Simulation summary

AuCd3 (Pm-3m), under biaxial strain of -1.6% in the (001) plane by MACE-MPA-0 (machine-learned potential) -> average volume per atom 20.2 A^3/atom; vs measured: unstrained AuCd3 (P63cm): volume 20.38 Å³/atom (diffraction)
YMnNbO6 (P312) by r2SCAN -> total magnetic moment per atom 0.33 Bohr magnetons per atom